First-principles data

[LDA] RuIrCu2Al2 in Fmm2: V/N = 13.0 A^3/atom
[PBEsol] cobaltous oxide in P42/mmc: V/N = 9.2 A^3/atom; vs lab value: CoO (Fm-3m): volume = 9.71 Å³/atom (diffraction)
[PBEsol] Pb2HgSnTeSe3 in Pm: V/N = 27.8 A^3/atom
[r²SCAN] LaAu4Al3 in P4/mmm: V/N = 20.0 A^3/atom
[r²SCAN] Zn2Cd2SSe3 in P-421m: V/N = 24.8 A^3/atom
[r²SCAN] PbBi2S4 in Cmcm: V/N = 26.3 A^3/atom; vs lab value: PbBi2S4 (Pnma): volume = 25.03 Å³/atom (diffraction)
[r²SCAN] LaLi3Al2 in P6/mmm (remark: doubtful): V/N = 21.3 A^3/atom
[r²SCAN-L] rutile tantalum(IV) oxide in P42/mnm: V/N = 11.8 A^3/atom; vs lab value: TaO2 (I41/a): volume = 11.31 Å³/atom (diffraction)
[PET-MAD-S 1.6 (machine-learned potential)] Zn2GaAl in C2/m, (001) in-plane biaxial strain of -2.4%: V/N = 15.2 A^3/atom
[BEEF-vdW] Zr2Pt2Te3Se5 in Pm, [010] axis strained uniaxially by +0.8%: V/N = 28.2 A^3/atom
[PBEsol] Ga2Al3N5 in I4/mmm: V/N = 8.8 A^3/atom
[PET-OMAD-S (machine-learned potential)] Pb2C in Fm-3m: V/N = 22.8 A^3/atom
[HSE06] RbZn2Cl5 in C2: V/N = 30.4 A^3/atom
[r²SCAN+rVV10] Ni2AgCu3 in P4/mmm: V/N = 11.9 A^3/atom
[PBEsol] Fe5Pt6Ni in Cmmm: V/N = 13.3 A^3/atom
[r²SCAN] Pt2AuCu2Pd3 in C2/m: V/N = 14.6 A^3/atom
[PBEsol] In5GaAl2N4As4 in Pm: V/N = 19.4 A^3/atom
[WC] Li4NCl in R-3m, (10-10) in-plane biaxial strain of -1.5%: V/N = 12.4 A^3/atom
[r²SCAN+D3(BJ)] C4N5S3 in P-1, -1% uniaxial strain along [010]: V/N = 13.5 A^3/atom; vs lab value: unstrained C4N5S3 (P-1): volume = 13.91 Å³/atom (293 K, diffraction)
[PBEsol] Sr2AgBi in Fm-3m: V/N = 31.1 A^3/atom
[PBEsol] corundum-type Mg4Ta2O9, ordering with P-3c1 symmetry, 50% of pairs unlike: V/N = 10.8 A^3/atom; vs lab value: Mg4Ta2O9 (P-3c1): volume = 10.82 Å³/atom (diffraction)
[vdW-DF-C09] arsenic monoselenide in F-43m, at 4.5 GPa: V/N = 28.0 A^3/atom; vs lab value: AsSe (P21/c) at ambient pressure: volume = 26.63 Å³/atom (diffraction)
[PET-OMat-S (machine-learned potential)] Cd2InVAs4 in I-4, -0.75% biaxial strain in the (001) plane: V/N = 27.2 A^3/atom
[r²SCAN] Zr8In4GaSn3 in I4/mmm: V/N = 21.7 A^3/atom